DFT results

Co1 La1 O3 in Imma, 6 GPa by DFT (PBEsol) => volume per atom 10.6 Å³ per atom [experiment: Co1 La1 O3 (Pm-3m) at ambient pressure: volume = 11.15 Å³/atom (diffraction)]
O2 Sn2 Ti5 V1 in Amm2, 6 GPa by r2SCAN meta-GGA => volume per atom 14.2 Å³ per atom
IrB in Cmcm, +1.5% biaxial strain in the (010) plane by PBEsol+D3(BJ)+SOC => volume per atom 10.9 Å³ per atom
Al1 Ga1 Nb2 O8 in Cm by r2SCAN meta-GGA => volume per atom 12.1 Å³ per atom
Fe1 Ga5 Zr1 in P4/mmm by SOGGA => volume per atom 15.5 Å³ per atom
Ge1 Ni1 in P213, ε_[111] = +2%, uniaxial by PET-MAD-S 1.6 (machine-learned potential) => volume per atom 13.0 Å³ per atom [experiment: unstrained Ge1 Ni1 (Pnma): volume = 13.40 Å³/atom (diffraction)]
Fe5 Pd2 Pt1 in Cmmm by EAM (force field) => volume per atom 12.7 Å³ per atom
Ni2 S1 Se1 in Cmmm by r2SCAN meta-GGA => volume per atom 17.1 Å³ per atom
Cu1 Hf1 In1 in P-62m, (0001) in-plane biaxial strain of +1.5% by BLYP => volume per atom 19.5 Å³ per atom
ZnHg4S2Se3 in Imm2 by DFT (PBEsol) => volume per atom 26.2 Å³ per atom
NiPtCuAl5 in P4mm by PET-OMat-S (machine-learned potential) => volume per atom 14.2 Å³ per atom
Ba3BiAs4 in Immm, +2.25% uniaxial strain along [001] by r2SCAN meta-GGA => volume per atom 34.2 Å³ per atom